Q: What does optB88-vdW give for BrCl2Rb3 (#164)?
A: The stiffness matrix element C13 is 14.87 GPa, the stiffness matrix element C33 is 31.76 GPa, the stiffness matrix element C44 is 15.43 GPa, the Poisson's ratio ν_H in the Hill approximation is 0.255, the longitudinal acoustic velocity (polycrystalline average) is 3.244 km s⁻¹ and the transverse sound velocity v_t of the polycrystalline aggregate is 1.859 km s⁻¹.

Q: What does GFN1-xTB (tight binding) give for S2W (#164)?
A: The mean atomic volume is 16.3 Å^3/atom.
Experimentally, S2W (R3m) has a volume of 17.74 Å³/atom (diffraction).

Task: estimate the PET-MAD-S 1.6+D3(BJ) (machine-learned potential) result for In5P2As3 (Imm2).
Answer: lowest optical-branch frequency at the BZ center (negative for an imaginary mode) 44.88 cm-1

Q: What does DFT (PBE) give for B4CdOs4Pb (#65)?
A: The calculated bandgap energy is 0.00 eV.

Q: What does DFT (PBEsol) give for TaNb2C3 (P-6m2) (+2.4% biaxial strain in the (0001) plane, other dimensions held)?
A: The average nearest-neighbor distance ⟨d_NN⟩ is 2.179 Å, the min. Nb–1NN distance is 2.179 Å and the longest Nb–neighbour distance in the first coordination sphere is 2.203 Å.

Task: estimate the DFT (PBEsol) result for HfCoSi (F-43m) (-1.5% biaxial strain in the (110) plane).
Answer: net spin moment 0.23 μB/atom

Q: What does DFT (PBEsol) give for ScAl3O6 (R-3) (remark: without LO-TO splitting)?
A: The highest phonon wavenumber at q = 0 (without LO–TO splitting) is 704 cm-1.

Task: estimate the DFT (PBE) result for Ba2BiSbS6 (C2/m).
Answer: unit-cell parameter a 12.49 Å, lattice parameter b 7.199 Å, c-axis length 7.445 Å, crystal density 4.786 g/cc, average nearest-neighbor distance ⟨d_NN⟩ 2.688 Å and conventional unit cell angle β 124.2 °

Q: What does DFT (PBEsol) give for tetragonal La4Ni3O10 (+1.5% uniaxial strain along [001]) (remark: doubtful)?
A: The maximum atom-resolved spin moment is 0.001 μ_B.

Q: What does PBE+D3(BJ) give for AsIn3P2 (#119)?
A: The lowest optical-branch frequency at the BZ center (negative for an imaginary mode) is 51.66 cm-1.

Q: What does rigid-ion Morse (force field) give for t-O2Zr (+3.6% uniaxial strain along [110]) (remark: doubtful)?
A: The mean atomic volume is 11.3 Å^3/atom.
Experiment gives unstrained O2Zr (P42/nmc) a volume of 11.16 Å³/atom (diffraction).

Q: What does PBE+D4 give for NaLiC2 (Imm2)?
A: The harmonic mean of the directional hole effective masses is 1.706 mₑ.